First-principles data

KAuS2 (space group P4/mbm) / HSE06 hybrid DFT / calculated E_g (direct): 2.36 eV
rhombohedral LaOF / r²SCAN+rVV10 / calculated E_g (direct): 4.62 eV
SrGa2Se4 (space group Cccm) / HSE06+D3 / calculated E_g (direct): 2.88 eV / density ρ: 5.06 g/cm3 / E_hull (compound itself excluded from the hull): 7 meV per atom
delafossite AgAlO2 (space group R-3m) / HSE06 hybrid DFT / calculated E_g (direct): 4.16 eV
K3ZnH5 (space group I4/mcm) / HSE06 hybrid DFT / calculated E_g (direct): 4.85 eV
KNa2TaTe4 (space group I-42m) / HSE06 hybrid DFT / calculated E_g (direct): 1.44 eV
Pb3LaO4I (space group Cmcm) / HSE06+D3 / calculated E_g (direct): 3.52 eV / density ρ: 8.49 g/cm3 / E_hull (compound itself excluded from the hull): 32 meV per atom
Cu2ZrBr6 (space group C2) / HSE06 hybrid DFT / calculated E_g (direct): 2.86 eV
LiBa2NpO6 (space group Fm-3m) / HSE06 hybrid DFT / calculated E_g (direct): 2.95 eV
Li2MgO2 (space group P-3m1) / HSE06 hybrid DFT / calculated E_g (direct): 6.82 eV
MgCl2 (space group R-3m) / HSE06+D3 / calculated E_g (direct): 7.06 eV / density ρ: 2.45 g/cm3; vs experimental value: band gap = 7.5 eV (estimated from Cl K X-ray emission and absorption spectra), density = 2.3 g/cm³ (298 K)
Tl2ZrS3 (space group P2_1/m) / HSE06 hybrid DFT / calculated E_g (direct): 1.42 eV
KAuF4 (space group I4/mcm) / r2SCAN meta-GGA / calculated E_g (direct): 2.94 eV
K2ZnH4 (space group P2_1/m) / HSE06 hybrid DFT / calculated E_g (direct): 5.31 eV
CsNa3O2 (space group C2/m) / HSE06 hybrid DFT / calculated E_g (direct): 2.74 eV
RbLaSe2 (space group R-3m) / HSE06 hybrid DFT / calculated E_g (direct): 3.43 eV
CsCeTe4 (space group P4/nbm) / r²SCAN+rVV10 / calculated E_g (direct): 0.81 eV
PbInCl7 (space group C2/m) / HSE06 hybrid DFT / calculated E_g (direct): 2.56 eV
PrCd3P3 (space group P6_3/mmc) / HSE06 hybrid DFT (remark: 4f levels left out) / calculated E_g (direct): 1.45 eV
Na2MgBeH6 (space group Fm-3m) / HSE06 hybrid DFT / calculated E_g (direct): 3.35 eV
WTeSe (space group P-3m1) / HSE06+D3 / calculated E_g (direct): 1.91 eV / density ρ: 10.33 g/cm3 / E_hull (compound itself excluded from the hull): 34 meV per atom
PdSnF8 (space group C2/m) / HSE06 hybrid DFT / calculated E_g (direct): 2.79 eV
La6WO12 (space group R-3) / HSE06 hybrid DFT / calculated E_g (direct): 4.63 eV
Cu2ZnHfTe4 (space group P-42m) / HSE06 hybrid DFT / calculated E_g (direct): 1.90 eV
rutile GeO2 / r2SCAN meta-GGA / calculated E_g (direct): 2.51 eV; vs experimental value: band gap = 4.6 eV (rutile)
UO3 (space group Pm-3m) / HSE06 hybrid DFT / calculated E_g (direct): 3.59 eV; vs experimental value: UO3 (P21): band gap = 2.17 eV (experimental value quoted from Idriss)
Pt2TeSeS2 (space group Pmc21) / HSE06 hybrid DFT / calculated E_g (direct): 1.13 eV
Sr2AlNbO6 (space group Fm-3m) / HSE06 hybrid DFT / calculated E_g (direct): 4.51 eV
MgGa2Se4 (space group P-42m) / HSE06+D3 / calculated E_g (direct): 2.40 eV / density ρ: 4.71 g/cm3 / E_hull (compound itself excluded from the hull): 24 meV per atom; vs experimental value: MgGa2Se4 (defect chalcopyrite-like, tetragonal, I-4): band gap = 2.96 eV (powder, 300 K, UV-Vis-NIR diffuse reflectance)
Mg3Ga8TeO18 (space group P3) / r2SCAN meta-GGA / calculated E_g (direct): 2.85 eV
AlWN3 (space group Cc) / HSE06 hybrid DFT / calculated E_g (direct): 2.89 eV
TlPb2Cl7 (space group P21/m) / HSE06 hybrid DFT / calculated E_g (direct): 3.08 eV